DFT results

| Formula | Symmetry | Case | Method | Remark | Result | experiment |
|---|---|---|---|---|---|---|
| NiAs-type CuSn | - | - | M06-SX | - | DOS within ~0.2 eV of EF 0.236 states/eV per atom; mean carrier speed at the Fermi energy 15.57 10⁵ m/s | - |
| AlNaSe2O8 | C2/m | - | r2SCAN meta-GGA | without LO-TO splitting | maximum zone-center phonon frequency (no LO-TO splitting) 997 cm^-1 | - |
| AuAlS2 | R-3m | -1% biaxial strain in the (0001) plane | HSE06 hybrid DFT | - | calculated min. direct gap 3.021 eV | - |
| Ru2MoSi | P4/mmm | - | DFT (PBEsol) | - | θD^el 535.4 K | - |
| Cd3Hg3SeTe5 | P3m1 | - | DFT (PBEsol) | - | ΔHf -0.26 eV/atom | - |
| Ru3AlTa | Cmcm | - | DFT (PBEsol) | - | DOS within ~0.2 eV of EF 0.638 states/eV per atom; G_VRH 112.6 GPa; modulus of elasticity (Hill average) 295.7 GPa; ν_VRH 0.313; polycrystalline longitudinal sound velocity 5.893 km/s; polycrystalline transverse sound velocity 3.077 km/s | - |
| NbHf3N4 | P-6m2 | - | DFT (PBEsol) | - | elastic constant C33 557.4 GPa; elastic constant C44 136.6 GPa; ν_VRH 0.258; polycrystalline longitudinal sound velocity 6.366 km/s; polycrystalline transverse sound velocity 3.634 km/s; θD^el 538.0 K | - |
| Ir2YGeP | I4mm | - | PET-OMat-S (machine-learned potential) | - | ΔHf -0.85 eV/atom | - |
| L12 TiIr3 | Pm-3m | -1% biaxial strain in the (111) plane | MS2 | - | DOS within ~0.2 eV of EF 0.630 states/eV per atom; mean carrier speed at the Fermi energy 4.965 10⁵ m/s; strain energy per atom 7.870 meV atom⁻¹; average in-plane stress (tensile positive) -7.891 GPa | - |
| OsSbS | P2_1/c | fixed FeSbS cell | HSE06 hybrid DFT | - | calculated min. direct gap 2.365 eV | unstrained OsSbS (P21/c): band gap 1.2 eV (thermal gap, from data above 700 K, resistivity vs temperature) |
| ZrMo2N | Cmmm | fixed Hf2ZrN cell | HSE06 hybrid DFT | - | lowest optical-branch frequency at the BZ center (negative for an imaginary mode) -32.64 cm^-1 | - |
| In2Ni3W | P4/mmm | - | DFT-LDA | without LO-TO splitting | maximum zone-center phonon frequency (no LO-TO splitting) 233 cm^-1 | - |
| Si7C | Pmm2 | -2.4% uniaxial deformation along [100] | GFN1-xTB (tight binding) | - | mean atomic volume 18.6 Å3/atom | - |
| Hf2TiTe6 | P-3m1 | -2% biaxial strain in the (0001) plane | PBEsol+DMFT | - | calculated band gap 0.00 eV | - |
| Pb4SSe2Te | C2/m | - | DFT (PBEsol) | - | mean atomic volume 28.8 Å3/atom | - |
| Ge2Si | P-3m1 | (0001) in-plane biaxial strain of +1.5% | Tersoff (force field) | - | mean atomic volume 22.2 Å3/atom | - |
| InSrP | P3m1 | - | r2SCAN meta-GGA | - | ΔHf -0.83 eV/atom | - |
| CuScSi | P6_3/mmc | (0001) in-plane biaxial strain of -1.6% | HSE06 hybrid DFT | - | DOS within ~0.2 eV of EF 0.283 states/eV per atom; strain energy per atom 6.466 meV atom⁻¹; average in-plane stress (tensile positive) -4.208 GPa | - |
| PtSrTe | I4_1md | fixed BaPtTe cell | r2SCAN meta-GGA | - | lowest optical-branch frequency at the BZ center (negative for an imaginary mode) 21.34 cm^-1 | - |
| Ga2Ag2Ba | I4/mmm | - | SevenNet-l3i5 (machine-learned potential) | doubtful: it relaxed to a cell whose proportions differ from the given one's by over 8% | G_VRH 15.36 GPa; modulus of elasticity (Hill average) 41.77 GPa; elastic constant C11 74.23 GPa; elastic constant C12 27.85 GPa; elastic constant C13 44.74 GPa; elastic constant C33 65.35 GPa | - |
| bismuth thiobromide | P3m1 | - | HSE06+D3 | - | calculated band gap 2.36 eV | BiSBr (SbSI type, Pnma): band gap 1.88 eV |
| CuBC4N4 | P-43m | -4.5% uniaxial strain along [001] | BLYP | - | mean atomic volume 16.4 Å3/atom | - |
| SnZrVSe6 | R3 | - | rVV10 | - | elastic constant C44 9.95 GPa; ν_VRH 0.295 | - |
| VZrTiSe6 | R3 | - | r²SCAN+SOC | - | magnetization M 0.13 μB per atom | - |
| CuSr2 | Fm-3m | - | MACE-MPA-0 (machine-learned potential) | without LO-TO splitting | maximum zone-center phonon frequency (no LO-TO splitting) 119 cm^-1 | - |
| PdPtTi6 | Pm-3 | - | r2SCAN meta-GGA | - | DOS within ~0.2 eV of EF 1.220 states/eV per atom | - |
| Bi3Al3Cd2ZnTe3 | Cm | - | HSE06 hybrid DFT | - | ΔHf -0.31 eV/atom | - |
| MgCdTe2 | Cm | - | HSE06 hybrid DFT | - | unit cell dimension a 15.28 Å; cell parameter along the b axis 4.612 Å; unit cell dimension c 7.964 Å; volumetric mass density 4.712 g cm⁻³; average distance from each atom to its closest neighbor 2.808 Å; cell angle beta (conventional cell) 100.1 deg | - |
| Sn3Te4 | R-3m | - | r²SCAN+rVV10 | without LO-TO splitting | maximum zone-center phonon frequency (no LO-TO splitting) 166 cm^-1 | - |
| 4H-SiC | P63mc | -2.4% biaxial strain in the (0001) plane | PBEsol on HSE06 bands+SOC | - | electron mobility (directional average, 300 K) 1360 cm²/Vs; out-of-plane component of the electron mobility μn under in-plane strain (300 K) 1607 cm²/Vs; μh (300 K, directional average) 136.0 cm²/Vs; μp (∥ strained plane, avg., 300 K) 148.3 cm²/Vs; mobility of holes along the normal to the strained plane at T = 300 K 111.4 cm²/Vs | SiC (4H, P63mc): hole mobility 0.012 m²/(V s) (300 K, undoped); unstrained SiC (4-layer polytype, P63mc): electron mobility 900 cm²/(V s) (300 K, handbook's upper value for pure samples) |
| ZrTi2S3Se3 | P3m1 | P = 2 GPa | r²SCAN+D3(BJ) | without LO-TO splitting | maximum zone-center phonon frequency (no LO-TO splitting) 366 cm^-1 | - |
| SbGaTe3 | P2_1/m | - | rVV10 | - | ΔHf -0.12 eV/atom | - |